Simulation summary

With r2SCAN+U+rVV10, we obtain for Mn$_2$RhO$_6$ in P$\bar{3}$1m, #162 a cell volume per atom of 11 A^3/atom.
Measurements on C18H6F10 (P-1) find a volume of 11.31 Å³/atom (183 K, diffraction). Calculations on C18H6F10 in P-1 with r2SCAN+rVV10 yield a cell volume per atom of 11 A^3/atom.
With DFT-r2SCAN, we obtain for PuMg$_2$H$_7$ in P4$_1$2$_1$2, #92 a cell volume per atom of 9 A^3/atom.
Experimentally, NbZn2 (P63/mmc) has a volume of 15.02 Å³/atom (diffraction). With DFT-r2SCAN, we obtain for NbZn2 in Fd-3m a cell volume per atom of 15 A^3/atom.
Calculations on CoNi$_6$Sb in P4/mmm, #123 with DFT-r2SCAN yield a cell volume per atom of 12 A^3/atom.
Calculations on V$_5$W$_4$Mn in P4/mmm, #123 with DFT-r2SCAN yield a cell volume per atom of 14 A^3/atom.
With DFT-r2SCAN, we obtain for Ag5Sb in Cmmm a cell volume per atom of 19 A^3/atom.
With DFT-r2SCAN, we obtain for MgPtGe in F-43m a cell volume per atom of 18 A^3/atom.
Calculations on Sc$_3$ZrCu$_2$ in P4/mmm, #123 with DFT-r2SCAN yield a cell volume per atom of 19 A^3/atom.
Calculations on CsBaCrO$_4$ in P2$_1$/m, #11 with r2SCAN+U yield a cell volume per atom of 21 A^3/atom.
With r2SCAN+rVV10, we obtain for Rb$_2$CuHgBr$_5$ in Cmc2$_1$, #36 a cell volume per atom of 31 A^3/atom.
Experimentally, CoSe2 (Pa-3) has a volume of 16.76 Å³/atom (diffraction). Calculations on CoSe2 in P-3m1 with r2SCAN+rVV10 yield a cell volume per atom of 18 A^3/atom.
Calculations on Fr5OsO6 in C2/m with DFT-r2SCAN yield a cell volume per atom of 24 A^3/atom.
With DFT-r2SCAN, we obtain for Sr5Ca7 in Pmm2 a cell volume per atom of 49 A^3/atom.
Measurements on MgS (Fm-3m) find a volume of 17.61 Å³/atom (diffraction). Calculations on MgS in R3m, #160 with DFT-r2SCAN yield a cell volume per atom of 23 A^3/atom.
With DFT-r2SCAN, we obtain for TiSnF6 in C2/c a cell volume per atom of 15 A^3/atom.
Calculations on Fe$_2$PdAl$_3$ in P4/mmm, #123 with DFT-r2SCAN yield a cell volume per atom of 13 A^3/atom.
Calculations on TmYH2Br4 in P-6m2 with r2SCAN+rVV10 yield a cell volume per atom of 22 A^3/atom.
Calculations on La$_2$SbTe in Pmmn, #59 with r2SCAN+rVV10 yield a cell volume per atom of 34 A^3/atom.
Calculations on K2Bi2O5 in P1 with DFT-r2SCAN yield a cell volume per atom of 20 A^3/atom.
Calculations on Ba4PoSeI2 in P2/m with r2SCAN+rVV10 yield a cell volume per atom of 41 A^3/atom.
With DFT-r2SCAN, we obtain for Y$_2$HfTaN$_4$ in P2/m, #10 a cell volume per atom of 12 A^3/atom.
Calculations on AsTe$_2$ in P2$_1$, #4 with r2SCAN+rVV10 yield a cell volume per atom of 31 A^3/atom.
Calculations on RbK2NpS4 in P2/m, #10 with r2SCAN+rVV10 yield a cell volume per atom of 29 A^3/atom.
With DFT-r2SCAN, we obtain for LaMgZn$_2$ in P6$_3$/mmc, #194 a cell volume per atom of 22 A^3/atom.
Measurements on Zr3N4 (I-43d) find a volume of 10.94 Å³/atom (diffraction). Calculations on Zr3N4 in R-3m with DFT-r2SCAN yield a cell volume per atom of 12 A^3/atom.
Calculations on Mg$_4$InSn$_5$ in P4/mmm, #123 with DFT-r2SCAN yield a cell volume per atom of 24 A^3/atom.
With r2SCAN+U, we obtain for YMnGaO$_5$ in Pbam, #55 a cell volume per atom of 11 A^3/atom.
Calculations on BaLaPd$_2$P$_2$ in P$\bar{3}$m1, #164 with DFT-r2SCAN yield a cell volume per atom of 23 A^3/atom.
With DFT-r2SCAN, we obtain for Ag$_{15}$InSn$_4$ in P4/mmm, #123 a cell volume per atom of 19 A^3/atom.
Calculations on Cr$_2$RuIr$_5$ in Amm2, #38 with DFT-r2SCAN yield a cell volume per atom of 14 A^3/atom.
With DFT-r2SCAN, we obtain for BaPdZnGa$_2$ in I$\bar{4}$m2, #119 a cell volume per atom of 22 A^3/atom.